DFT results

formula, space group, case, method, remark, volume [Å3/atom], lab value
LiZrIrSn, P4/nmm, -, r²SCAN, -, 17.8, -
Y2Ni2Al, Immm, -, PBEsol, -, 18.2, -
TlOBr, Pmmn, -, HSE06+D3(BJ), -, 22.1, -
Ga2In2Se3Te3, P2/m, -, rVV10, -, 27.7, -
Fe7Pb7F34, C2/m, -, r2SCAN+rVV10, not the ground state, 13.9, volume = 14.24 Å³/atom (diffraction)
strontium orthogermanate, Ama2, -, r²SCAN, -, 15.6, -
Mg4Zn3O7, R-3m, at 2 GPa, MACE-MPA-0 (machine-learned potential), -, 9.8, -
CuInGe2O6, R3, -, MACE-MPA-0 (machine-learned potential), -, 11.2, -